{"formula": "ordered Cs0.5KRb0.5AuP", "sg": "Pm", "case": "biaxially strained by -1% in the (001) plane", "xc": "PBEsol", "theoretical smallest direct gap [eV]": 0.873}
{"formula": "Al2BNP2", "sg": "Cm", "xc": "HSE06", "theoretical smallest direct gap [eV]": 1.059}
{"formula": "BaWSe4", "sg": "I4_1/amd", "case": "biaxially strained by +1% in the (001) plane", "xc": "HSE06", "theoretical smallest direct gap [eV]": 1.755}
{"formula": "orthorhombic ZnSiN2", "case": "[001]–[100] shear strain: +5.4%", "xc": "DSH", "remark": "doubtful: differences from other cells or methods may come from unequal k-meshes, smearings or other settings", "theoretical smallest direct gap [eV]": 5.775}
{"formula": "CdSiPAs", "sg": "I2_12_12_1", "case": "at the lattice parameters of MgSiPAs", "xc": "r2SCAN", "theoretical smallest direct gap [eV]": 1.343}
{"formula": "CsBeBrCl2", "sg": "Cc", "case": "uniaxial strain ∥ [100]: +1.2%", "xc": "r2SCANh", "theoretical smallest direct gap [eV]": 6.513}
{"formula": "Zn3SSe2", "sg": "P31m", "xc": "HSE06", "theoretical smallest direct gap [eV]": 2.564}
{"formula": "NaLiGa2Se4", "sg": "I-4", "xc": "SCAN", "theoretical smallest direct gap [eV]": 2.503}
{"formula": "ordered Zn0.5Cd0.25Hg0.25S0.75Se0.25", "sg": "Amm2", "xc": "r2SCAN-L", "theoretical smallest direct gap [eV]": 0.751}
{"formula": "Sr2LaNbO6", "sg": "C2/m", "xc": "PBEsol", "theoretical smallest direct gap [eV]": 3.384}
{"formula": "Be3ZnS3Se", "sg": "P3m1", "xc": "B3LYP", "theoretical smallest direct gap [eV]": 4.796}
{"formula": "ScAl2N3", "sg": "I-4m2", "case": "+2% strain along [001], no Poisson relaxation", "xc": "HSE06", "theoretical smallest direct gap [eV]": 3.589}
{"formula": "MgHfIrTl", "sg": "F-43m", "case": "at the lattice parameters of MgHfIrAl", "xc": "WC", "theoretical smallest direct gap [eV]": 1.201}
{"formula": "CsKPdCl4", "sg": "Pmmm", "xc": "r2SCAN", "theoretical smallest direct gap [eV]": 1.886}
{"formula": "Na2SeO4", "sg": "I-42m", "case": "on the lattice of Na2TeO4", "xc": "v2-sregTM", "theoretical smallest direct gap [eV]": 4.036}
{"formula": "ordered Ga0.4Al0.6N", "sg": "Imm2", "case": "pressurized to 10 GPa", "xc": "M06-SX", "theoretical smallest direct gap [eV]": 4.961, "experimental value": "Ga0.4Al0.6N (alloy, P63mc): band gap = 5.0 eV (film, 10 K, band-edge photoluminescence peak)"}
{"formula": "monoclinic wolframite ScNbO4", "xc": "GW (G0W0 from PBEsol)", "theoretical smallest direct gap [eV]": 5.311, "experimental value": "band gap = 4.8 eV (monoclinic wolframite-type, powder, UV-vis diffuse reflectance)"}
{"formula": "ZrTeH2", "sg": "R-3m", "xc": "r2SCAN+rVV10", "theoretical smallest direct gap [eV]": 0.500}
{"formula": "rock-salt PbTe", "case": "uniaxial strain ∥ [110]: +1.5%", "xc": "DSH", "theoretical smallest direct gap [eV]": 0.985, "experimental value": "unstrained PbTe (rocksalt, Fm-3m): smallest direct gap = 0.32 eV (300 K, direct)"}
{"formula": "LuSc3S4F4", "sg": "I4mm", "case": "biaxially strained by +1.5% in the (110) plane", "xc": "HSE06", "theoretical smallest direct gap [eV]": 1.636, "energy relative to the unstrained cell [meV/atom]": 3.339, "mean in-plane stress, positive in tension [GPa]": 2.393}
{"formula": "zircon LuVO4", "xc": "HSE06", "theoretical smallest direct gap [eV]": 4.479, "experimental value": "band gap = 3.87 eV (luminescence excitation spectra)"}
{"formula": "Li2ZnSiS4", "sg": "I-42m", "xc": "RS-DDH", "theoretical smallest direct gap [eV]": 4.628}
{"formula": "ordered Cd0.375Zn0.625S0.625Se0.375", "sg": "P3m1", "xc": "HSE06", "theoretical smallest direct gap [eV]": 2.118}
{"formula": "Na2In2S3Se", "sg": "C2", "case": "on the lattice of Ag2In2S3Se", "xc": "PBEsol", "theoretical smallest direct gap [eV]": 2.017, "experimental value": "unstrained NaInS1.5Se0.5 (alloy, R-3m): band gap = 2.89 eV (optical reflectance)"}
{"formula": "ordered Cd0.6Zn0.4Te", "sg": "I-4m2", "xc": "r2SCAN+rVV10", "theoretical smallest direct gap [eV]": 1.256, "experimental value": "Cd0.6Zn0.4Te (alloy, F-43m): band gap = 1.84 eV (film, 4.5 K, exciton photoluminescence plus binding energy)"}
{"formula": "B20 RuSi", "case": "uniaxial strain ∥ [001]: +3%", "xc": "WC", "remark": "doubtful: the gap is so narrow that the bands may be crossed or inverted", "theoretical smallest direct gap [eV]": 0.311, "experimental value": "unstrained RuSi (P213): band gap = 0.26 eV (electrical transport)"}
{"formula": "ordered Hg0.4Zn0.6S0.6Se0.4", "sg": "R3m", "xc": "HSE06", "theoretical smallest direct gap [eV]": 0.895}
{"formula": "BaY2O4", "sg": "Fd-3m", "xc": "HSE06", "theoretical smallest direct gap [eV]": 5.254}
{"formula": "KCa2InBr6", "sg": "R3", "case": "at the lattice parameters of KSr2InBr6", "xc": "B1WC", "theoretical smallest direct gap [eV]": 4.688}
{"formula": "Cs2TlVSe4", "sg": "I-42m", "xc": "AK13", "theoretical smallest direct gap [eV]": 2.086}
{"formula": "RbRhSe2", "sg": "R-3m", "xc": "WC", "theoretical smallest direct gap [eV]": 0.893}
{"formula": "Sr3Al2As4", "sg": "C2/c", "case": "biaxially strained by +0.75% in the (100) plane", "xc": "TASK", "theoretical smallest direct gap [eV]": 2.299}